DFT results

crystal & symmetry & system & functional & V/N [Å³/atom] & experiment \\
\hline
ZrNbVN₃ & P6₃22 & - & hybrid DFT (HSE06) & 11 & - \\
CaHfV₂O₈ & I-4m2 & - & DFT (r2SCAN) & 12 & - \\
Ni₂InSb & P-6m2 & - & DFT-PBEsol & 17 & - \\
CoPt₃ & C2/m & - & hybrid DFT (HSE06) & 15 & CoPt3 (Pm-3m): volume = 14.06 Å³/atom (diffraction) \\
Ag2TeCl6 & R-3 & - & HSE06+D3(BJ) & 25 & - \\
ZrTi₃O₂S₂ & P3m1 & - & r2SCAN-L & 13 & - \\
NiAgCu3 & Imm2 & -1.5% biaxial strain in the (001) plane & EAM (force field) & 13 & - \\
WPtAu & I4mm & - & MACE-MPA-0 (machine-learned potential) & 16 & - \\
In₄NAs₃ & Amm2 & - & DFT-PBEsol & 25 & - \\
InGa₃P₃Bi & R3m & - & GFN1-xTB (tight binding) & 27 & - \\
SrMgAl₂ & R3m & - & DFT-PBEsol & 27 & - \\
VGe₂ & P6₂22 & - & DFT-PBEsol & 14 & - \\
Ba₄SbP & P4/mmm & - & DFT (r2SCAN) & 42 & - \\
Pt6AuAs & Fm-3m & - & HISS & 15 & - \\
Mg₂ScCu₃ & P4/mmm & - & vdW-DF-cx & 16 & - \\
TiGe2 & I4/mmm & - & DFT (r2SCAN) & 16 & TiGe2 (Fddd): volume = 15.97 Å³/atom (diffraction) \\
chalcopyrite CuAlTe₂ & - & (100) biaxial strain, ε = -1.5% & DFT (r2SCAN) & 27 & - \\
AlBAs₂ & R3m & - & PET-MAD-S 1.6+D3(BJ) (machine-learned potential) & 18 & - \\
CaCuSb & P4/nmm & - & hybrid DFT (HSE06) & 23 & CaCuSb (P63/mmc): volume = 23.29 Å³/atom (diffraction) \\
Sc₂In₂S & R-3m & - & PET-MAD-S 1.6 (machine-learned potential) & 22 & - \\
CuHg2BS4 & I-4 & - & PET-OMAD-S (machine-learned potential) & 19 & - \\
CdI2-type HfS₂ & - & - & rev-vdW-DF2 & 22 & - \\
BaRuRhP₂ & I-4m2 & - & DFT (r2SCAN) & 20 & - \\
NbTa₂W₃ & Cmm2 & - & DFT (LDA) & 16 & - \\
Mg₂IrCu₃ & R-3m & - & LAK & 15 & - \\
Fr₂RbBiH₂F₄ & I4/mmm & - & hybrid DFT (HSE06) & 24 & - \\
Ba₂AuAlO₄ & P4/mmm & - & DFT (r2SCAN) & 16 & - \\
LiCa₂AgCl₆ & R3 & - & AM05 & 24 & - \\
Sc₃VO₄Br₄ & Fmm2 & pressure: 6 GPa & CHGNet 0.3.0+D3(BJ) (machine-learned potential) & 18 & - \\
Sr2OIBr & Ima2 & +0.75% biaxial strain in the (100) plane & r2SCANh & 30 & - \\
Zr₂RuCo₃ & R-3m & - & DFT-PBEsol & 14 & - \\
Hf₃SnO₈ & P-43m & - & HSE12s+SOC & 11 & - \\